Calculated properties

MgZn$_2$O$_3$ (#139), +1.6% (001) biaxial strain
functional: mBJ
computed band gap: 3.46 eV
measured: MgZn2O3 (alloy, P63mc): band gap 3.99 eV (film, optical transmission)

MgPb$_3$Sn$_2$Te$_6$ (#12), at a pressure of 8 GPa
functional: optB86b-vdW
computed band gap: 0.28 eV

W$_5$Ti$_3$ (#6)
functional: HSEsol
computed band gap: 0.00 eV

potassium rubidium vanadium oxide (KRb2VO4) (I-42m), pressure: 2.5 GPa
functional: r2SCAN meta-GGA
computed band gap: 4.17 eV

chalcopyrite MgSiN$_2$
functional: GW (G₀W₀@r2SCAN)
computed band gap: 5.20 eV
measured: MgSiN2 (Pna21): band gap 5.6 eV (X-ray emission and absorption)

LiNbO3-type ZnGeO3 (R3c)
functional: HSE06 hybrid DFT
computed band gap: 3.63 eV

TiTa$_3$Si$_2$ (#42), +1.5% (001) biaxial strain
functional: HSE06 hybrid DFT
computed band gap: 0.00 eV

CuC$_2$N$_3$ (#63)
functional: r2SCAN+D3(BJ)
computed band gap: 2.32 eV

CaTiF$_6$ (#225)
functional: HSE06 hybrid DFT
computed band gap: 7.13 eV

Sc4Se3SCl4 (Fmm2)
functional: r2SCAN+D3(BJ)
computed band gap: 1.79 eV

PtZn2In (I-4m2)
functional: HSEsol+SOC
computed band gap: 0.00 eV

MgPbSn$_4$S$_6$ (#10)
functional: ωB97X
computed band gap: 1.71 eV

Bi$_2$TlO$_4$F (#12), in the unit cell of Bi$_2$InO$_4$F
functional: HSE06 hybrid DFT
computed band gap: 2.77 eV

CuH$_2$N (#113)
functional: HSEsol
computed band gap: 1.49 eV

Ti2MoNbC4 (P4mm)
functional: DFT (PBEsol)
computed band gap: 0.00 eV

ZrWSSe$_3$ (#156)
functional: HSE06 hybrid DFT
computed band gap: 0.00 eV

WAlO$_4$ (#12), -1% (001) biaxial strain
functional: HSE06 hybrid DFT
computed band gap: 2.35 eV

CaFe2O4-type SrIn$_2$O$_4$, +2.4% uniaxial strain parallel to [001]
functional: DFT (PBEsol)
computed band gap: 1.91 eV
measured: unstrained SrIn2O4 (tunnel structure, Pnma): band gap 3.6 eV

CdHgS$_2$ (#160)
functional: HSE06 hybrid DFT
computed band gap: 1.01 eV

BaSrMo$_2$O$_8$ (#6), +1.6% biaxial strain parallel to (100), zero out-of-plane strain
functional: r2SCAN meta-GGA
computed band gap: 4.33 eV
measured: BaSrMo2O8 (alloy, I41/a): band gap 4.71 eV (nanostructure, UV-visible absorption)

LiVCoAl (F-43m), -1.2% biaxial strain in the (001) plane
functional: WC
computed band gap: 0.18 eV

LaAgZnAs$_2$ (#156)
functional: HSE12s
computed band gap: 0.72 eV

body-centered tetragonal In, +0.8% uniaxial strain parallel to [110]
functional: HISS
computed band gap: 0.00 eV
measured: unstrained In (I4/mmm): band gap 0 eV (a metal, no gap)

TaNb$_2$W$_2$Ru (#65)
functional: HSE06 hybrid DFT
computed band gap: 0.00 eV

CsK$_3$AuCl$_3$ (#221), +3% biaxial strain parallel to (111), zero out-of-plane strain
functional: HSE06 hybrid DFT
computed band gap: 4.41 eV

TiSi$_2$C$_3$ (#44)
functional: PBE0-1/3
computed band gap: 3.06 eV

w-AlN, +1% uniaxial strain parallel to [0001]
functional: HSE06 hybrid DFT
computed band gap: 5.62 eV
measured: unstrained AlN (wurtzite, P63mc): band gap 6.2 eV (298 K)

rutile GeO$_2$ (#136)
functional: r2SCAN+D3(BJ)
computed band gap: 2.50 eV
measured: band gap 4.68 eV (rutile, 10 K, optical absorption)

TiPtS$_4$ (#164)
functional: DFT-LDA
computed band gap: 0.00 eV

Mo$_6$AlGe (#200)
functional: mBEEF
computed band gap: 0.00 eV

Ca$_2$Zn$_2$SiAs (#187)
functional: r2SCAN meta-GGA
computed band gap: 0.00 eV

Ca$_3$BPO$_3$ (#194)
functional: RS-DDH
computed band gap: 3.81 eV